BSb, nanosheet
functional: GGA-PBE
average in-plane Young's modulus of the sheet: 88.04 N/m

Nb2CaBaO6 [Fm-3m, No. 225]
functional: MACE-MPA-0 (machine-learned potential)
aggregate compressional wave velocity VP: 6.861 km s⁻¹
vt (polycrystal): 3.518 km s⁻¹
elastic Debye temperature θD: 489.9 K

ordered AgI0.75Cl0.25 [Pm-3m, No. 221]
functional: PBE+D3
direction-averaged hole mass mh (harmonic mean): 0.419 mₑ

MoSeTe [P6_3mc, No. 186], pressurized to 2 GPa
functional: rev-vdW-DF2
mean atomic volume: 21.8 Å3/atom

NiO, nanosheet, with the lattice vectors of SnO
functional: LDA
calculated VBM–CBM gap: 0.00 eV

Ta4AlC3 [P63/mmc], -2.4% biaxial strain in the (0001) plane
functional: CHGNet 0.3.0 (machine-learned potential)
mean atomic volume: 12.7 Å3/atom
expt.: unstrained Ta4AlC3 (P63/mmc): volume = 12.64 Å³/atom (293 K, diffraction)

Fe3PtNi3 [R3m], +2.4% biaxial strain in the (0001) plane, other dimensions held
functional: LDA
total magnetic moment per atom: 1.49 μ_B/atom

CoRuB2 [P2_1/m, No. 11], with the lattice vectors of FeCoB2
functional: GGA-PBEsol
N(E) within ~0.2 eV of EF: 0.628 states/eV per atom

PtCdPb [P-43m]
functional: PW91
N(E) within ~0.4 eV of EF: 0.460 states/eV per atom

AuInCl4 [R-3m]
functional: PET-OMat-S+D3(BJ) (machine-learned potential)
remark: without LO-TO splitting
highest optical phonon frequency at Γ: 414 cm-1

Al2GaInP4 [P3m1, No. 156], ordered P3m1 structure with 30% unlike-atom pairs
functional: GFN1-xTB (tight binding)
mean atomic volume: 22.8 Å3/atom

VSn3RbO9 [P-6c2, No. 188]
functional: r²SCAN
total magnetic moment per atom: 0.00 μ_B/atom

alpha-NaOH, -1.5% uniaxial strain parallel to [100]
functional: GGA-PBE
calculated direct gap Eg,dir: 2.868 eV

rock-salt InP [Fm-3m]
functional: GGA-PBEsol
remark: without LO-TO splitting
highest optical phonon frequency at Γ: 173 cm-1
expt.: InP (zinc blende, F-43m): highest zone-centre phonon = 302 cm⁻¹ (confocal micro-Raman)

AlGa2As3 [Imm2, No. 44], biaxially strained by -0.75% in the (001) plane
functional: GFN1-xTB (tight binding)
mean atomic volume: 23.0 Å3/atom

ordered Hf0.75Zr0.25O2 [Pmm2, No. 25]
functional: LDA
CBM effective mass: 0.89 mₑ

FeGa2Te4 [P-42m], -1% biaxial strain in the (001) plane
functional: LDA
N(E) within ~0.4 eV of EF: 0.477 states/eV per atom
highest spin moment of any atom: 2.931 μB

Cu4CrMn3O8 [R-3m]
functional: PBE+U
mean atomic volume: 12.0 Å3/atom

rock-salt NaCl [Fm-3m]
functional: r²SCAN
direction-averaged hole mass mh (harmonic mean): 1.328 mₑ
temperature of fusion (T_fus): 1058 K
expt.: melting point = 801 °C, or 1074 K (approximate)

α-cristobalite SiO2, biaxially strained by +0.75% in the (001) plane
functional: HSE03
calculated direct gap Eg,dir: 7.058 eV
expt.: unstrained SiO2 (P42/mnm): optical gap = 8.75 eV (single crystal, 290 K, optical absorption threshold)

ScInTe2Se [P2/m]
functional: optB88-vdW
N(E) within ~0.2 eV of EF: 0.489 states/eV per atom

GaInPSb [Pmm2, No. 25]
functional: PBE+D3(BJ)
formation energy: -0.12 eV/atom

V2CoSe4 [C2/m, No. 12], +2% uniaxial strain parallel to [100]
functional: rev-vdW-DF2
N(E) within ~0.2 eV of EF: 0.790 states/eV per atom

LuLaO3 [Pnma, No. 62]
functional: HSE03
calculated direct gap Eg,dir: 6.175 eV
expt.: optical gap = 5.6 eV (perovskite)

MnZr2Au2F14 [C2/m, No. 12]
functional: PBE+U
formation energy: -3.00 eV/atom

Ni3CuAl4 [R-3m], -2% biaxial strain in the (0001) plane
functional: GGA-PBE
N(E) within ~0.2 eV of EF: 0.331 states/eV per atom

β-GaN, biaxially strained by +1.2% in the (001) plane
functional: GGA-PBEsol
minimum optical phonon frequency ω_min at the Γ point (imaginary modes negative): 520.0 cm-1
ε∞ (isotropic average): 6.014
expt.: unstrained GaN (zinc blende, F-43m): electronic permittivity = 5.35 (single crystal, 300 K)

Ge3Si3N8 [R-3m], +1.5% biaxial strain in the (0001) plane
functional: rSCAN
direction-averaged hole mass mh (harmonic mean): 0.845 mₑ

SrKCO3F [P-6m2, No. 187], +3% uniaxial strain parallel to [0001]
functional: GGA-PBEsol
remark: without LO-TO splitting
highest optical phonon frequency at Γ: 1430 cm-1

YLaO3 [P3m1, No. 156], -1.2% uniaxial strain parallel to [1-100]
functional: LDA
calculated VBM–CBM gap: 3.96 eV

Bi4AsO4I [C2/m], +1.5% uniaxial strain along [001]
functional: r²SCANh
calculated VBM–CBM gap: 0.92 eV

HfTiS2Se2, sheet, +2.4% uniaxial strain along a shortest lattice vector, other dimensions held
functional: PBEsol+SOC
valence band maximum below the vacuum level: 5.48 eV